Calculated properties

Task: estimate the r2SCAN result for SrCaTiPtO6 (space group I-4).
Answer: volume 11.8 Å³/atom

Task: estimate the PBEsol result for AgHfNbO5 (space group C2/c).
Answer: volume 15.6 Å³/atom

Task: estimate the GAM result for CuAgSn (space group R-3m).
Answer: volume 21.5 Å³/atom

Task: estimate the PET-OMAD-S (machine-learned potential) result for RhGe2 (space group Fm-3m).
Answer: volume 16.8 Å³/atom

Task: estimate the r2SCAN+SOC result for SrMg5 (space group P6/mmm).
Answer: volume 27.9 Å³/atom

Task: estimate the WC result for MgTiPtPd (space group F-43m).
Answer: volume 15.4 Å³/atom

Task: estimate the HSE06 result for BaPt2Cu4 (space group I4/mmm).
Answer: volume 16.6 Å³/atom

Q: What does GFN1-xTB (tight binding) give for ordered Si0.5Ge0.5 (space group Pmma) (pressure: 3 GPa)?
A: The volume is 22.3 Å³/atom.

Q: What does LDA give for CsZnInBr4Cl2 (space group C2)?
A: The volume is 32.5 Å³/atom.

Task: estimate the N12 result for AuBiS2 (space group R-3m).
Answer: volume 28.3 Å³/atom

Q: What does PBEsol give for antifluorite dilithium telluride ((001)-plane biaxial strain: -1%)?
A: The volume is 22.0 Å³/atom.
Experimentally, unstrained Li2Te (Fm-3m) has a volume of 22.93 Å³/atom (diffraction).

Q: What does HSE06 give for ordered In0.25Ga0.75P0.25Sb0.5As0.25 (space group Pmm2) (under uniaxial strain of -3% in the [001] direction)?
A: The volume is 26.2 Å³/atom.